Computed values

compound, symmetry, case, experimental value, method, remark, result
CuCo7, "P-6m2, hexagonal", -, -, SevenNet-l3i5 (machine-learned potential), -, bulk modulus B 172 GPa
C5Cl3MnO5Sn, "P2_1/c, monoclinic", "(001) biaxial strain, ε = +2%", unstrained C5Cl3MnO5Sn (P21/c): volume = 20.69 Å³/atom (diffraction), r2SCAN+rVV10, -, mean atomic volume 19.4 A^3/atom
SnSiO4, Cmmm, -, -, WC, -, CBM effective mass 0.27 m_0
V3GeN, Cmcm, +3.6% biaxial strain in the (001) plane, -, GGA-PBEsol, -, electronic DOS in a window of about ±0.2 eV centered on the Fermi energy 0.797 states/eV per atom; strain energy per atom 24.38 meV/atom; mean in-plane stress σ_∥ (positive = tensile) 9.235 GPa
In4Ga2AlP7, "R3m, rhombohedral", uniaxial [1-100] strain of +1%, -, HSE, -, calculated band-gap energy 1.52 eV
HfPd2O6, "P-31m, trigonal", -, -, r²SCAN, -, C33 249.8 GPa; C44 145.3 GPa; Poisson's ratio from the Hill-averaged bulk and shear moduli 0.307; v_L (polycrystal) 6.689 km/s; polycrystalline transverse sound velocity 3.532 km/s; θ_D from the mean sound velocity 526.5 K
TiSi, "Cmmm, orthorhombic", -, -, DFT-LDA, -, mean atomic volume 13.8 A^3/atom
Mg2ZnAl, "Amm2, orthorhombic", -, -, PET-OMat-S (machine-learned potential), without LO-TO splitting, highest-frequency Γ mode without LO–TO splitting 285 cm-1
AgCo4, "I4/m, tetragonal", "(001) biaxial strain, ε = +1.5%", -, GGA-PBEsol, -, mean atomic volume 11.7 A^3/atom
Ba2Cu2STeF2, "P4mm, tetragonal", -, -, GGA-PBEsol, -, calculated band-gap energy 1.13 eV
ordered In0.75Ga0.25S, "Cm, monoclinic", -, -, r2SCAN+D3(BJ), -, harmonic mean of the directional hole effective masses 0.364 m_0
Cu2ZnGeS4, "Aem2, orthorhombic", -, -, PBEsol+D3, -, CBM effective mass 0.11 m_0
InYSe2, Cmme, -, -, GGA-PBEsol, -, E_form -1.14 eV per atom
LiScHf2O6, "R3, rhombohedral", -, -, TASK, doubtful, harmonic mean of the directional hole effective masses 2.544 m_0
FeIr2Zn, "P4/mmm, tetragonal", "(001) biaxial strain, ε = +1%", -, WC, -, electronic DOS in a window of about ±0.4 eV centered on the Fermi energy 0.845 states/eV per atom; maximum local spin moment 2.429 μ_B
CsLuO2, "R-3m, rhombohedral", -, -, MACE-MPA-0 (machine-learned potential), -, G_H 50.79 GPa; Hill-averaged Young's modulus 127.9 GPa; C11 190.3 GPa; C12 55.48 GPa; C13 36.15 GPa; C33 166.4 GPa